{"formula": "NiAs-type SnCu", "sg": "P63/mmc", "case": "-4.5% uniaxial strain along [0001]", "xc": "DFT (PBE)", "density of states N(E) averaged over approximately EF ± 0.2 eV [states/eV per atom]": 0.330, "mean Fermi speed [10⁵ m/s]": 11.62, "uniaxial stress (tension positive) [GPa]": -7.127}
{"formula": "ordered Hf0.25Ti0.75O2", "sg": "Cm, monoclinic", "case": "-2.4% biaxial strain in the (001) plane", "xc": "DFT (PBEsol)", "atomic volume [Å³ per atom]": 12.1}
{"formula": "TiWCN", "sg": "P3m1", "xc": "rSCAN", "density of states N(E) averaged over approximately EF ± 0.2 eV [states/eV per atom]": 0.316}
{"formula": "AuCu5Cl6", "sg": "P3m1", "xc": "DFT-LDA", "ΔHf [eV/atom]": -0.43}
{"formula": "ordered RuGe0.5Si0.5", "sg": "P2_1, monoclinic", "xc": "PBE0@PBE", "remark": "doubtful: the k-points may have missed a band edge, or a crossing of bands", "calculated energy band gap [eV]": 0.90, "experiment": "RuGe0.5Si0.5 (alloy, P213): band gap = 0.2 eV (electrical transport)"}
{"formula": "Ag3 Ni3 Sn2", "sg": "Amm2, orthorhombic", "case": "-1% biaxial strain in the (001) plane", "xc": "DFT (PBEsol)", "atomic volume [Å³ per atom]": 15.2}
{"formula": "rutile-type RuO2", "xc": "DFT (PBEsol)", "density of states N(E) averaged over approximately EF ± 0.2 eV [states/eV per atom]": 0.561}
{"formula": "O6 Si2 Zr1", "sg": "C222, orthorhombic", "case": "-2% uniaxial strain along [100]", "xc": "rigid-ion Morse (force field)", "atomic volume [Å³ per atom]": 17.6}
{"formula": "anosovite-type Ta3N5", "case": "-1.2% biaxial strain in the (001) plane", "xc": "CHGNet 0.3.0+D3(BJ) (machine-learned potential)", "atomic volume [Å³ per atom]": 12.7, "experiment": "unstrained Ta3N5 (Cmcm): volume = 12.82 Å³/atom (diffraction)"}
{"formula": "ordered Zr0.75Hf0.25O2", "sg": "Pmm2, orthorhombic", "xc": "DFT (PBEsol)", "calculated energy band gap [eV]": 4.09}
{"formula": "Al2 As7 Ga6 N1", "sg": "P3m1, trigonal", "xc": "MACE-MPA-0 (machine-learned potential)", "shear modulus (VRH average) [GPa]": 27.94, "VRH Young's modulus [GPa]": 74.36, "elastic constant C11 [GPa]": 108.2, "elastic constant C12 [GPa]": 66.06, "elastic constant C13 [GPa]": 42.94, "elastic constant C33 [GPa]": 138.9}
{"formula": "SrCaMn2O6", "sg": "P4/mmm", "xc": "DFT (PBEsol)", "remark": "not the ground state; doubtful", "density of states N(E) averaged over approximately EF ± 0.2 eV [states/eV per atom]": 0.255, "near-EF spin polarization [%]": 97.88}
{"formula": "SrPd2Ge2", "sg": "I4/mmm", "xc": "DFT (PBEsol)", "atomic volume [Å³ per atom]": 19.5}
{"formula": "BaZrO2", "sg": "R3m", "case": "-3% uniaxial strain along [0001]", "xc": "DFT (PBE)", "remark": "doubtful", "density of states N(E) averaged over approximately EF ± 0.2 eV [states/eV per atom]": 0.314}
{"formula": "TiCrC2", "sg": "Fd-3m", "xc": "revPBE", "density of states N(E) averaged over approximately EF ± 0.4 eV [states/eV per atom]": 0.609, "near-EF spin polarization [%]": 31.61, "largest local spin magnetic moment μ_spin [μ_B]": 0.960}
{"formula": "As4 Fe4 Rb1 Sr1", "sg": "C2/m, monoclinic", "xc": "rSCAN", "remark": "doubtful: it includes the strain energy of another functional's geometry", "ΔHf [eV/atom]": -0.31}
{"formula": "Ba3 O8 Sr1 Zr2", "sg": "Amm2, orthorhombic", "xc": "DFT (PBE)", "calculated Eg (direct) [eV]": 3.092}
{"formula": "Al2 O3", "sg": "R-3, rhombohedral", "xc": "DFT (PBE)", "lattice parameter a [Å]": 4.850, "c-axis lattice parameter [Å]": 13.56, "volumetric mass density [g cm⁻³]": 3.677, "average nearest-neighbour interatomic distance [Å]": 1.865, "shortest O–neighbor distance in the first coordination shell [Å]": 1.847, "longest O–X distance (X = first-shell neighbor) [Å]": 2.025, "experiment": "Al2 O3 (hexagonal, R-3c): density = 4 g/cm³"}
{"formula": "O9 Pb3 Ti1 Zr2", "sg": "Pm, monoclinic", "case": "+1.6% biaxial strain in the (010) plane", "xc": "MACE-MPA-0 (machine-learned potential)", "total energy per atom referenced to zero strain [meV/atom]": 3.366, "average in-plane stress (tensile positive) [GPa]": 2.176}
{"formula": "Bi1 Ge2 Sb1 Te5", "sg": "P3m1, trigonal", "xc": "HSE03", "calculated energy band gap [eV]": 0.65}
{"formula": "cubic perovskite RbMgF3", "sg": "Pm-3m", "xc": "DFT (PBE)", "calculated Eg (direct) [eV]": 7.113}
{"formula": "wurtzite BN", "case": "+3% uniaxial strain along [11-20]", "xc": "MACE-MPA-0 (machine-learned potential)", "atomic volume [Å³ per atom]": 6.0, "experiment": "unstrained BN (F-43m): volume = 5.91 Å³/atom (diffraction)"}
{"formula": "SnWSe4", "sg": "P2/m", "xc": "DFT (PBE)", "density of states N(E) averaged over approximately EF ± 0.2 eV [states/eV per atom]": 0.371}
{"formula": "Al1 C2 Cd1 Zr4", "sg": "P-6m2, hexagonal", "xc": "PET-OMAD-S (machine-learned potential)", "ΔHf [eV/atom]": -0.67}